Calculated properties

MgZn5Te6 [P3m1], +1.6% biaxial strain in the (10-10) plane, other dimensions held | HSE06 | calculated band gap: 2.1 eV
D022 TaNi3 [I4/mmm], -2.4% (001) biaxial strain | EAM (force field) | cell volume per atom: 12 Å^3/atom; vs expt.: unstrained TaNi3 (I4/mmm): volume 12.26 Å³/atom (diffraction)
YAgSSe [Cmm2], +1.5% uniaxial strain parallel to [010] | vdW-DF-cx | cell volume per atom: 22 Å^3/atom
MgCd3Zn3Te7 [R3m] | PBEsol | cell volume per atom: 31 Å^3/atom
BSi2As [I-42d], P = 4.5 GPa | HSE06 | dilatation ΔV/V: -3.542 %
HfZn2 [P6/mmm] | rSCAN | cell volume per atom: 16 Å^3/atom; vs expt.: HfZn2 (Fd-3m): volume 16.34 Å³/atom (diffraction)
kesterite-type Cu2ZnSiS4 | r²SCAN | lowest ω_opt(Γ) (< 0 if imaginary): 80.16 cm^-1 | lattice thermal conductivity at room temperature, averaged over x, y and z: 6.547 W m-1 K-1 | phonon thermal conductivity perpendicular to the c-axis at room temperature: 6.406 W m-1 K-1 | phonon thermal conductivity along the c-axis at room temperature: 6.830 W m-1 K-1 | lattice thermal conductivity (κ_xx + κ_yy + κ_zz)/3 at room temperature with one isotope per element: 6.597 W m-1 K-1
CaNiSn [P4/nmm] | PET-OMat-S (machine-learned potential) | C44: 16.23 GPa | Hill-averaged Poisson ratio: 0.307 | polycrystalline longitudinal elastic wave velocity v_l: 4.013 km s⁻¹ | isotropic aggregate V_S: 2.117 km s⁻¹ | θ_D from the mean sound velocity: 248.7 K
InAlTe3 [Cmc21] | r2SCAN+D3(BJ) | electron effective mass m*: 0.51 m_e
V4GeSiN2 [P-6m2] | r²SCAN | lattice parameter a: 2.953 Å | c: 11.98 Å | density: 6.103 g/cm³ | mean NN distance: 2.147 Å
IrCuAl2 [P-6m2], in the NiCuAl2 lattice | SOGGA11 | ρ_0 × λ (∥ c): 6.733 10⁻¹⁶ Ω m²
orthorhombic MgSiN2 [Pna21], +1.2% uniaxial strain parallel to [100] | PBEsol | cell volume per atom: 11 Å^3/atom